formula; space group; system; theory; remark; result; experimental value
trigonal GaAl5N6; P31m; C_N (site 2 of 3), 16.7% C; LDA; -; "calculated maximum bandgap in the neighbourhood of the Fermi energy 3.033 eV; calculated electronic gap between occupied and empty levels 0.000 eV"; -
monoclinic InAlN2; Cm; Cd_Al (site 3 of 3), 16.7% Cd; HSE06; -; "calculated maximum bandgap in the neighbourhood of the Fermi energy 1.001 eV; calculated electronic gap between occupied and empty levels 0.075 eV; total spin magnetic moment of the cell 1 μ_B; maximum local spin moment 0.277 μ_B"; Al0.5In0.5N (alloy, wurtzite, P63mc): optical gap 2.56 eV (film, sputtered on sapphire, degenerate n-type 10^20-10^21 cm-3, Burstein-Moss shifted)
triclinic AlGaO3; P-1; -; rVV10; -; "calculated maximum bandgap in the neighbourhood of the Fermi energy 2.956 eV; calculated electronic gap between occupied and empty levels 2.956 eV"; AlGaO3 (alloy, R-3c): band gap 6.45 eV (film, XPS energy-loss onset)
tetragonal potassium niobate; -; neutral Vac_O (next to 1 Nb), 30-atom cell; HSE06; doubtful: the moment doesn't fit the electron count, so bands are partly filled on this k-mesh; "calculated maximum bandgap in the neighbourhood of the Fermi energy 2.938 eV; calculated electronic gap between occupied and empty levels 0.000 eV; total spin magnetic moment of the cell 0.500 μ_B; maximum local spin moment 0.049 μ_B"; -